With PET-OMAD-S+D3(BJ) (machine-learned potential), we obtain for Ag₃AuI₄ (No. 156) a volume of 28.2 Å³/atom.

Calculations on CsLiTa₂O₆ (No. 25) with PBE yield a volume of 19.5 Å³/atom.

With PBE+U, we obtain for KCo₄F₁₃ (No. 82) a volume of 12.3 Å³/atom.

Calculations on ordered Ga₀.₅Al₀.₅As (No. 115) (-1.5% biaxial strain in the (001) plane) with PET-OMAD-S (machine-learned potential) yield a volume of 22.5 Å³/atom.

With PBEsol, we obtain for double perovskite Cs₂NaInCl₆ a volume of 28.9 Å³/atom.

Calculations on CdZnSnO₄ (No. 74) (-1.5% uniaxial strain along [100]) with MACE-MPA-0 (machine-learned potential) yield a volume of 13.2 Å³/atom.

Measurements on C (Fd-3m) find a volume of 5.67 Å³/atom (303 K, diffraction). With LDA, we obtain for diamond (C) a volume of 5.6 Å³/atom.

With PET-OMat-S (machine-learned potential), we obtain for ZrTa (No. 164) a volume of 20.7 Å³/atom.

Calculations on ordered NbAs₀.₅P₀.₅ (No. 44) (-2.25% biaxial strain in the (001) plane) with LDA yield a volume of 15.7 Å³/atom.

In experiments on AuSn4 (Aea2), the volume is 24.84 Å³/atom (diffraction). With PBEsol, we obtain for η-AuSn₄ (No. 68) a volume of 24.9 Å³/atom.

Calculations on Ga2Al2AsSb3 (R3m) (-0.5% biaxial strain in the (0001) plane) with PBEsol yield a volume of 27.3 Å³/atom.

With MACE-MPA-0 (machine-learned potential), we obtain for Ti3MoAl8 (Imm2) (-3% biaxial strain in the (001) plane) a volume of 15.1 Å³/atom.

In the lab, InP (F-43m) shows a volume of 25.27 Å³/atom (diffraction). With rSCAN, we obtain for zinc-blende InP a volume of 25.6 Å³/atom.

With PET-OMat-S (machine-learned potential), we obtain for RbAg₄In₆ (No. 187) (at 4 GPa) a volume of 23.3 Å³/atom.

As measured, KInS2 (C2/c) has a volume of 27.91 Å³/atom (diffraction). Calculations on TlSe-type KInS₂ with MACE-MPA-0 (machine-learned potential) yield a volume of 26.8 Å³/atom.

With PBE+D3(BJ), we obtain for WSSe (No. 187) a volume of 18.6 Å³/atom.

In the lab, TiPt (Pm-3m) at ambient pressure shows a volume of 16.26 Å³/atom (diffraction). Calculations on beta-TiPt (at 3 GPa) with CHGNet 0.3.0 (machine-learned potential) yield a volume of 15.7 Å³/atom.

Calculations on In₆SiS (No. 187) with PBEsol yield a volume of 29.6 Å³/atom.

In experiments on AlN (P63mc) at ambient pressure, the volume is 10.43 Å³/atom (diffraction). Calculations on rock-salt AlN (at 1.5 GPa) with PBEsol yield a volume of 8.2 Å³/atom.

With MACE-MPA-0+D3(BJ) (machine-learned potential), we obtain for In₃GaAlAs₅ (No. 160) a volume of 26.2 Å³/atom.

With PET-OMAD-S (machine-learned potential), we obtain for Al₃PAs₂ (No. 44) a volume of 22.0 Å³/atom.

Calculations on MoCoCu₂ (No. 38) (+1% uniaxial strain along [100]) with SevenNet-0 (machine-learned potential) yield a volume of 12.6 Å³/atom.

Calculations on ordered Mg₀.₇₅Zn₀.₂₅O (No. 25) (-0.75% biaxial strain in the (010) plane) with rigid-ion Morse (force field) yield a volume of 11.1 Å³/atom.

Measurements on ScN (Fm-3m) find a volume of 11.39 Å³/atom (diffraction). With BLYP, we obtain for zinc-blende ScN (F-43m) a volume of 15.1 Å³/atom.

When AlAg (R-3m) is measured, the volume is 17.18 Å³/atom (diffraction). Calculations on AlAg (No. 12) with PBEsol yield a volume of 17.0 Å³/atom.

Experimentally, WB (I41/amd) has a volume of 10.27 Å³/atom (diffraction). With PBE, we obtain for α-WB (I41/amd) a volume of 10.5 Å³/atom.

Experimentally, NbAs (I41md) has a volume of 17.39 Å³/atom (diffraction). Calculations on NbAs (No. 109) with PBE yield a volume of 17.7 Å³/atom.

Calculations on Ge5Si (Imm2) (-0.75% biaxial strain in the (001) plane) with PET-OMAD-S (machine-learned potential) yield a volume of 22.0 Å³/atom.

Calculations on Ni₂AuGe (No. 225) (at 3 GPa) with rev-vdW-DF2 yield a volume of 13.1 Å³/atom.

Calculations on TiAlO₃ (No. 161) with MACE-MPA-0 (machine-learned potential) yield a volume of 9.6 Å³/atom.

Experiment gives Si (Ia-3) a volume of 18.26 Å³/atom (diffraction). Calculations on BC8 Si with EDIP (force field) yield a volume of 18.7 Å³/atom.

In the lab, Al2Cu (I4/mcm) at ambient pressure shows a volume of 14.96 Å³/atom (diffraction). Calculations on fluorite-type Al2Cu (Fm-3m) (at 20 GPa) with PBEsol yield a volume of 13.6 Å³/atom.